Computed values

PET-OMAD-S (machine-learned potential) gives C54 TiGe2 (-0.5% equibiaxial strain in (010)) an atomic volume of 15.4 A^3/atom. When unstrained TiGe2 (Fddd) is measured, the volume is 15.97 Å³/atom (diffraction).
rigid-ion Morse (force field) gives Al4Si3GeO14 in R-3m an atomic volume of 8.9 A^3/atom.
N12 predicts that SnBeNa2P2 in P3m1 has an atomic volume of 20.6 A^3/atom.
DFT (PBEsol) predicts that Al4Ru5Ta in P4/mmm has an atomic volume of 13.8 A^3/atom.
DFT (PBEsol) predicts that NiPd2Mn in P4/mmm (remark: not the ground state) has an atomic volume of 13.4 A^3/atom.
PET-OMat-S (machine-learned potential) gives Mg2Ba2Sb3 in C2/m (+0.5% [001] uniaxial strain) an atomic volume of 35.2 A^3/atom.
DFT (PBEsol) gives chalcopyrite MgSiP2 in I-42d (+1% uniaxial strain along [100]) an atomic volume of 20.7 A^3/atom. In experiments on unstrained MgSiP2 (I-42d), the volume is 20.65 Å³/atom (diffraction).
r2SCAN+rVV10 predicts that PdNi5Si3 in Amm2 has an atomic volume of 11.3 A^3/atom.
hybrid DFT (HSE06) predicts that Mg4Zn3CdSe8 in C2 has an atomic volume of 25.4 A^3/atom.
DFT (r2SCAN) predicts that Li2BaGeSSe3 in P1 has an atomic volume of 25.0 A^3/atom.
Stillinger-Weber (force field) gives Cd4Zn2S3Te3 in Cm (-1% biaxial strain in the (001) plane) an atomic volume of 26.7 A^3/atom.
GFN1-xTB (tight binding) gives TiPt2S2Se4 in P-3m1 (remark: doubtful: it relaxed to a cell whose proportions differ from the given one's by over 8%) an atomic volume of 18.0 A^3/atom.
r2SCAN+D3(BJ) gives C8H10N2O6 in P1 an atomic volume of 9.0 A^3/atom. Measurements on it find a volume of 9.63 Å³/atom (293 K, diffraction).
hybrid DFT (HSE06) gives TlCs2Cl5 in I4mm (+1.5% [110] uniaxial strain) an atomic volume of 38.8 A^3/atom. As measured, unstrained TlCs2Cl5 (Pnma) has a volume of 32.49 Å³/atom (diffraction).
MACE-MPA-0 (machine-learned potential) predicts that NiCo2HfSi5 in P3m1 (+0.8% [0001] uniaxial strain) has an atomic volume of 14.2 A^3/atom.
hybrid DFT (HSE06) predicts that Zn4HgS2Te3 in Cm has an atomic volume of 26.2 A^3/atom.
CHGNet 0.3.0 (machine-learned potential) gives MoW3O12 in Pmm2 (external pressure of 4 GPa) an atomic volume of 14.1 A^3/atom.
DFT (r2SCAN) gives Zn6AgBa in P4/mmm an atomic volume of 20.5 A^3/atom.
PET-MAD-S 1.6 (machine-learned potential) predicts that Mg2K3F7 in I4/mmm has an atomic volume of 13.8 A^3/atom.
DFT (r2SCAN) gives AlHg2AuS4 in I-42m an atomic volume of 23.4 A^3/atom.
HISS+SOC predicts that L12 Ir3Sc (external pressure of 2 GPa) has an atomic volume of 14.7 A^3/atom.
MACE-MPA-0 (machine-learned potential) gives TaAlMg2O6 in R3 an atomic volume of 10.4 A^3/atom.
DFT (r2SCAN) gives CuSrSF in P4/nmm (-3.6% [001] uniaxial strain) an atomic volume of 16.6 A^3/atom. Measurements on unstrained CuSrSF (P4/nmm) find a volume of 16.94 Å³/atom (diffraction).
MACE-MPA-0 (machine-learned potential) predicts that Pt6Ni2Co3Rh in I4/mmm has an atomic volume of 13.8 A^3/atom.
HISS predicts that Ga2ScY3Se6 in Cm has an atomic volume of 24.3 A^3/atom.
PET-OMat-S (machine-learned potential) predicts that Zn10PtNi in Imm2 has an atomic volume of 14.1 A^3/atom.
DFT (PBEsol) gives In2Sn in Fm-3m an atomic volume of 29.9 A^3/atom.
PET-OMAD-S+D3(BJ) (machine-learned potential) gives SeO2 in P212121 (at 3 GPa) an atomic volume of 12.6 A^3/atom. Experiment gives SeO2 (P42/mbc) at ambient pressure a volume of 14.75 Å³/atom (286 K, diffraction).
DFT (r2SCAN) predicts that Tl2SCl4Br2 in I4/mmm has an atomic volume of 27.5 A^3/atom.
DFT (PBEsol) gives rosiaite (PbSb2O6) (external pressure of 7.5 GPa) an atomic volume of 13.7 A^3/atom. In the lab, PbSb2O6 (P-31m) at ambient pressure shows a volume of 14.54 Å³/atom (diffraction).
DFT (PBEsol) gives Fe7Pt2Co5 in P4/mmm (at 3 GPa) an atomic volume of 11.5 A^3/atom.
hybrid DFT (HSE06) gives Au2RbPSe4 in I222 (+1.5% equibiaxial strain in (001)) an atomic volume of 31.5 A^3/atom.